H<sub>2</sub>Cd<sub>2</sub>SiO<sub>5</sub> (Imm2) was studied in revTPSS, where its theoretical smallest valence-to-conduction band gap at the same k-point equals 2.586 eV.
HfZrO4 (Cmmm) (+2% uniaxial strain along [001]) was studied in PBE, where its maximum distance from Zr to its first-shell neighbors equals 2.127 Å and its average Poisson strain equals -0.651 %.
PtNi (R-3m) was studied in revTPSS (remark: doubtful: it includes the strain energy of another functional's geometry), where its E<sub>form</sub> equals -0.04 eV/atom. Measurements on PtNi (P4/mmm) find a formation enthalpy of -19 kJ/mol, or -0.096 eV/atom (298 K, calorimetry).
FePd9 (P-6m2) was studied in PET-OMat-S (machine-learned potential), where its lowest zone-centre optic mode frequency (negative when imaginary) equals 23.12 cm-1.